CdHfN2 (P3m1, #156) by SevenNet-0 (machine-learned potential) (remark: without LO-TO splitting) => highest zone-center phonon 578 cm⁻¹
MgTiRuIr (F-43m, #216) by PET-MAD-S 1.6 (machine-learned potential) (remark: without LO-TO splitting) => highest zone-center phonon 329 cm⁻¹
Si7C (Pm, #6) by GFN1-xTB (tight binding) (remark: without LO-TO splitting) => highest zone-center phonon 561 cm⁻¹
half-Heusler TiCoSb (F-43m), +1.5% biaxial strain in the (001) plane by PBEsol (remark: without LO-TO splitting) => highest zone-center phonon 261 cm⁻¹; vs measured: unstrained TiCoSb (half-Heusler, F-43m): highest zone-centre phonon 264 cm⁻¹ (300 K, Raman spectroscopy)
TiSnPtS6 (R3, #146) by vdW-DF-C09 (remark: without LO-TO splitting) => highest zone-center phonon 333 cm⁻¹
sulfur (S) (P3_221, #154), +1.5% axial strain in the [0001] direction by r²SCAN+D3(BJ) (remark: without LO-TO splitting) => highest zone-center phonon 503 cm⁻¹; vs measured: unstrained S (Fddd): highest zone-centre phonon 477 cm⁻¹ (the highest of the modes with A_g symmetry, below 20 K, by vibrational spectroscopy)
B2AsSb (R3m, #160) by PBEsol (remark: without LO-TO splitting) => highest zone-center phonon 679 cm⁻¹
Pd3Cu5 (Cmmm, #65), +0.8% axial strain in the [001] direction by SevenNet-0 (machine-learned potential) (remark: without LO-TO splitting) => highest zone-center phonon 218 cm⁻¹
Zn4Ag3 (I4/mmm, #139) by r2SCAN (remark: without LO-TO splitting) => highest zone-center phonon 177 cm⁻¹
D03 triiron aluminide by PBEsol (remark: without LO-TO splitting) => highest zone-center phonon 369 cm⁻¹
Cs2RbRhCl6 (Fm-3m, #225) by PBEsol (remark: without LO-TO splitting) => highest zone-center phonon 330 cm⁻¹
HfZrB4 (P6/mmm, #191) by PBEsol (remark: without LO-TO splitting) => highest zone-center phonon 810 cm⁻¹
InGa2AlAs4 (Cm) by r2SCAN (remark: without LO-TO splitting) => highest zone-center phonon 357 cm⁻¹
CaYSe2 (R-3m) by PBEsol (remark: without LO-TO splitting) => highest zone-center phonon 217 cm⁻¹
Li2PbGeCl6 (R3) by HSE06 (remark: without LO-TO splitting) => highest zone-center phonon 304 cm⁻¹
Co2CdGe2 (P-3m1, #164) by PBEsol (remark: without LO-TO splitting) => highest zone-center phonon 316 cm⁻¹